DFT-LDA predicts that cubic BaF2 (space group No. 225) has an electron effective mass of 0.48 electron masses.
DFT (r2SCAN) gives ZrTi2HfN4 (space group No. 99) (constrained to the ZrTi2NbN4 lattice) a density of states within about 0.2 eV of the Fermi level of 0.370 states/eV per atom.
DFT (PBE) predicts that InTe-II has a volume of 30.9 Å³ per atom. Measurements on it find a volume of 29.22 Å³/atom (diffraction).
DFT-LDA predicts that KLiS (space group No. 129) has a lowest optical phonon at the zone centre (negative if imaginary) of 114.9 cm⁻¹.